DFT (PBEsol) predicts that TiPtZn2 in Fm-3m has a G-modulus of 48 GPa and an elastic modulus (E) of 132 GPa.

hybrid DFT (HSE06) predicts that In₂(CN₂)₃ in R-3c has a BTE-calculated a-axis lattice thermal conductivity κL at T = 300 K at the HSE06 level of 3.50 W/m-K, a lattice thermal conductivity along the b axis at 300 K from the Boltzmann transport equation with HSE06 of 3.50 W/m-K, a component of the lattice thermal conductivity tensor along c at 300 K (DFT-HSE06, BTE) of 6.81 W/m-K, a phonon mean free path at which the normalized cumulative κL reaches 0.5 (BTE with HSE06, T = 300 K) of 22.7 nm, a Tr(κL)/3 of the isotope-pure crystal at 300 K from the phonon Boltzmann equation with HSE06 of 4.60 W/m-K and a τ_4ph⁻¹/τ_tot⁻¹ for heat-carrying phonons at T = 300 K (HSE06, Boltzmann equation) of 27.7 %.

DFT (r2SCAN) gives ErMn₂B₆ in Immm a G-modulus of 179 GPa and an elastic modulus (E) of 418 GPa.

r²SCAN+DMFT at 600 K with J = 1.1 eV and a fixed double counting gives B20 MnSi in P213 (j: 1.1, double counting: fixed, bands: r2scan, kelvin: 600) a change in resistivity ρ on lowering the assumed scattering rate from Γ to Γ/10 of 5 % and a paramagnetic-state electron thermal conductivity at 600 K from dynamical mean-field theory of 6.5 W/m-K.

HSEsol predicts that NaMgPS₄ in I-4 has a magnetization M of 0.00 μB/atom.

Meep, on PBEsol gives half-Heusler TiNiSb (gap: HSE06, wavelength: 365, period: 100, width: 30, height: 150) an extinction ratio of the wire grid at 365 nm of 36.8 dB and an optical transmission through the wire-grid polarizer (WGP) at 365 nm of 63 %.

Boltzmann equation in r²SCAN+rVV10, with Mg's mass set to 65.4 gives ordered Mg₀.₅Zn₀.₅Se in P-4m2 (temperature: 300, mass of: Mg, mass: 65.4) a relative coherence contribution to the lattice thermal conductivity at 300 K (BTE, r2SCAN, one element's mass changed) of 0.61 %, a four-phonon contribution to the total scattering rate of heat-carrying phonons at 300 K with one element's mass modified (BTE, r2SCAN) of 15.4 %, a κ-weighted median phonon MFP at 300 K with mass substitution on one element (Boltzmann transport, r2SCAN meta-GGA) of 92.8 nm, an a-axis lattice thermal conductivity κ_lat at 300 K with mass substitution on one element (r2SCAN, phonon BTE) of 14.84 W/m-K, a κL along b at 300 K (r2SCAN, phonon BTE, modified mass for one element) of 14.84 W/m-K and a phonon thermal conductivity in the c direction at 300 K from the BTE with r2SCAN force constants and one element assigned a different mass of 13.29 W/m-K.

DFT (r2SCAN) predicts that B20 rhenium monosilicide has a magnetization M of 0.00 μB/atom.

DFT (r2SCAN) predicts that FeCo5 in Cmmm has a G-modulus of 79 GPa and an elastic modulus (E) of 210 GPa.

r²SCAN+rVV10 gives ordered Cd₀.₅Zn₀.₅Te in P-4m2 a G-modulus of 18 GPa and an elastic modulus (E) of 48 GPa.

r²SCAN+U gives SrCu₃Mn₄O₁₂ in Im-3 a formation energy from the elements of -1.71 eV/atom.

DFT (PBEsol) gives Y2NiGaGe5 in Amm2 a logarithmic average phonon frequency ω_log of 14.3 meV, an intrinsic London penetration depth of 57 nm, a coherence length ξ of the defect-free superconductor of 492 nm, a relative spread of the superconducting gap Δk across the Fermi surface of 46 % and a λep⟨(ħω)²⟩ of 140 meV².

Boltzmann equation in r²SCAN+rVV10 gives GaAl2P3 in Cc a r2SCAN+rVV10 anisotropy ratio (max/min) of the lattice thermal conductivity at 300 K of 1.14, a lowest directional κL at 300 K (r2SCAN+vdW) of 35.3 W/m-K, a r2SCAN+vdW average phonon linewidth-to-frequency ratio at 300 K of 0.4 % and a r2SCAN BTE lattice thermal conductivity at 300 K, averaged over x, y and z of 37.91 W/m-K.

hybrid DFT (HSE06) gives zinc-blende cadmium(II) sulfide in F-43m an ω_max(Γ) in HSE06 without LO-TO splitting of 227 cm-1, a HSE06 integrated intensity of the strongest infrared band of 567 km/mol per formula unit, a ΣI_IR/V (all modes, HSE06) of 11.13 km/mol per Å³, a relative contribution of the most intense peak to the total infrared intensity at the HSE06 level of 100 % and a HSE06 frequency of the most intense IR mode of 227 cm-1. When CdS (F-43m) is measured, the highest zone-centre phonon is 246 cm⁻¹ (film, 4.1 nm, 100 K, in situ resonant Raman).

DFT (r2SCAN) gives Ca2SnS4 in Pnma a max. principal κL (300 K, BTE, r2SCAN) of 4.18 W/m-K.

DFT (r2SCAN) predicts that spinel zinc gallium oxide has a λ (r2SCAN, electron doping of 0.05 e/atom) of 0.174, an ω_log (r2SCAN, electron doping of 0.05 e/atom) of 49.0 meV, an anisotropic Tc at a doping of 0.05 electrons per atom (r2SCAN) of 0.0 K and a r2SCAN superconducting transition temperature at a doping of 0.05 electrons per atom of 0.0 K.

DFT (r2SCAN) predicts that Mg₂ZrO₄ in C2/m has a formation energy from the elements of -3.23 eV/atom.

r²SCAN+rVV10 with independent particles and r²SCAN+rVV10's gap, where absorption reaches 1 per μm predicts that diindium pentatelluride (In₂Te₅) in C2/m (gap: own, wavelength: 589, thickness: 500) (remark: by direct transitions alone, 0.51 eV above the indirect gap) has a photon energy at which the absorption coefficient reaches 1 μm⁻¹ of 1.33 eV.

hybrid DFT (HSE06) predicts that SiSeS in P21/c has a calculated bandgap of 3.56 eV.

r²SCANh predicts that Sr2Ti3O8 in C2/m has an average volume per atom of 13.2 Å³ per atom.

DFT (r2SCAN) gives the (01-12) surface of Zn₃Al₂Se₆ in R3 (remark: perhaps lowered by a distortion) a specific surface energy of 0.56 J m-2.

r²SCAN+rVV10 predicts that the (10-1) surface of InSbS₃ in P2₁/m has a specific surface energy of 0.38 J m-2.

DFT (r2SCAN) predicts that the (102) surface of AgCu₂PSe₄ in I-42m has a specific surface energy of 0.36 J m-2.

Boltzmann equation in r²SCAN gives Ti4Al2CO in P-3m1 (remark: without scattering by electrons; metallic, and in good metals electrons carry most of the heat; the lattice part leaves out scattering by electrons, so may be too high) an anisotropy factor κ_lat(max)/κ_lat(min) at T = 300 K from the BTE with the r2SCAN meta-GGA of 2.30, a lattice contribution to the thermal conductivity along the least conducting axis at 300 K, calculated by solving the BTE with the r²SCAN functional of 12.28 W/m-K and a r2SCAN BTE lattice thermal conductivity at 300 K, averaged over x, y and z of 22.91 W/m-K.

DFT (r2SCAN) predicts that Ag₂MgGeS₄ in Pc (temperature: 300) has a max. principal κL (300 K, BTE, r2SCAN) of 0.63 W/m-K, an average LTC at 300 K excluding isotope scattering, from r2SCAN Boltzmann transport calculations of 0.60 W/m-K, a relative weight of four-phonon processes in the scattering of heat-conducting phonons at 300 K (r2SCAN Boltzmann transport) of 24.0 %, a mean free path above which phonons carry half of the heat at 300 K (Boltzmann transport, r²SCAN) of 17.8 nm, a r2SCAN phonon thermal conductivity in the a direction at 300 K from Boltzmann transport theory of 0.59 W/m-K and a BTE-calculated b-direction phonon thermal conductivity κph at 300 K in r2SCAN of 0.57 W/m-K.

r²SCAN, for the best-conducting or the mean polarisation predicts that Pd3Te in I-4 (remark: above a zero of ε1 at 0.21 eV that is too damped to count) has a lowest plasmon resonance energy (max-conductivity or avg. polarization) of 16.59 eV.

DFT (r2SCAN) predicts that Y4ZrRh5 in P4/mmm has an intermediate-to-maximum principal plasma frequency ratio of 0.78, an integrated solar absorptance A_sol of an optically flat surface of 42 %, a light transmittance τv of a layer of thickness 10 nm under daylight illumination of 43 %, a plasmonic FOM (−Re ε/Im ε) at 633 nm of 0.37, a 633 nm reflectivity of 52 % and a reflectance contrast between polarisations at 633 nm of 1 points.

r²SCAN+D4 gives ordered GeSe₀.₂₅S₀.₇₅ in P-1 a magnetization M of 0.00 μB/atom.

DFT (r2SCAN) predicts that NpCo₂Ge₂ in I4/mmm has a magnetization M of 0.00 μB/atom.

HSE06+D3 gives HgIn₄As₄Se in R3m a formation energy from the elements of -0.29 eV/atom.

DFT (r2SCAN) gives RaTa₂O₆ in Cmcm an average volume per atom of 14.1 Å³ per atom.

Boltzmann equation in PET-MAD, on a structure that the potential relaxed and DFT didn't predicts that ZnTe in F-43m (temperature: 300, grain: 20) has an orientationally averaged lattice thermal conductivity κ_lat with grain-boundary scattering (d = 20 nm, T = 300 K, ML potential, BTE) of 3.26 W/m-K.